First-principles data

When wurtzite GaN [P6₃mc] is calculated with hybrid DFT (HSE06), the V/N is 11.4 Å3/atom. Experiment gives it a volume of 11.52 Å³/atom (diffraction). We ran RPBE on the (001) Gd1 Ge1 Mn1 surface [P4/nmm] and found that its RPBE adsorption energy of H is -0.37 eV, its RPBE adsorption energy of N is -0.46 eV and its ΔE_H* − ΔE_N* (RPBE) is 0.10 eV. When the (013) I1 Mn1 S1 surface [Pmmn] is calculated with r²SCAN+rVV10, the WF is 5.59 eV. When Cu3BSe4 [I-42m] is calculated with DFT (r2SCAN), the crystal density is 5.79 g/cm^3, the decomposition energy ΔEd (compound minus competing phases) is -12 meV per atom, the E_coh per atom is 3.72 eV per atom and the DOS(EF) is 0.58 per eV per atom. When Sm2Pd2In [P4/mbm] is calculated with DFT (r2SCAN), the crystal density is 9.12 g/cm^3, the decomposition energy ΔEd (compound minus competing phases) is -17 meV per atom and the DOS(EF) is 0.54 per eV per atom. When B4 Co1 Y1 [Pbam] is calculated with DFT (r2SCAN), the formation energy is -0.60 eV per atom. When the (102) Ca1 Mg1 P2 Pt2 surface [Pmc2₁] (slab: large) is calculated with RPBE, the RPBE adsorption energy of S is -1.148 eV. We ran r²SCAN+rVV10 on Bi2 Te3 [P2₁/m] and found that its G-modulus is 13 GPa and its Young's modulus is 33 GPa. When Bi2 Te3 (R-3m) is measured, the shear modulus is 18 GPa (polycrystal, 300 K, resonant ultrasound) and the Young's modulus is 32.4 GPa (single crystal, bulk, nanoindentation). We ran DFT (r2SCAN) on the (0001) C2 Ga1 Hf3 surface [P6₃/mmc] (remark: on the Hf side of (0001), next to Hf) and found that its r2SCAN activation energy for dissociation of adsorbed H₂O is 0.17 eV, its r2SCAN final-state (FS) energy of H₂O split into neighbouring adsorbates is -4.62 eV and its r2SCAN transition-state energy for H₂O dissociation is -0.649 eV. When Ba2 Cd1 S3 [Pnma] is calculated with r²SCAN+rVV10, the interband spacing to the next-higher band at the electron band edge is 0.10 eV, the minimum VB1–VB2 splitting over states near the VBM is 0.00 eV, the hole effective mass in the lightest direction is 0.89 m_0, the largest principal effective mass of holes is 3.58 m_0, the depth of the highest opposite-spin valence state below the valence band maximum is 0.00 eV and the VB1–VB2 splitting at the VBM is 0.06 eV. We ran DFT (r2SCAN) on Ag1 Sb1 Se1 [Pnma] (temperature: 300) and found that its lattice thermal conductivity along the most conductive direction at 300 K (BTE, r2SCAN) is 1.11 W/m-K, its κL (avg., isotopically pure, 300 K, r2SCAN-BTE) is 0.83 W/m-K, its four-phonon (4ph) share of scattering among the phonons responsible for heat transport at 300 K from the Peierls–Boltzmann equation in r2SCAN is 34.4 %, its cutoff MFP giving half of the total lattice thermal conductivity at 300 K by the BTE with the r2SCAN meta-GGA is 12.4 nm, its lattice contribution to the thermal conductivity along a at 300 K (Boltzmann transport, r2SCAN functional) is 0.61 W/m-K and its κL along b at 300 K (r2SCAN, phonon BTE) is 1.11 W/m-K. We ran DFT (r2SCAN) on the (110) In2 Ir1 Li1 surface [Fm-3m] and found that its surface formation energy is 0.98 J/m2.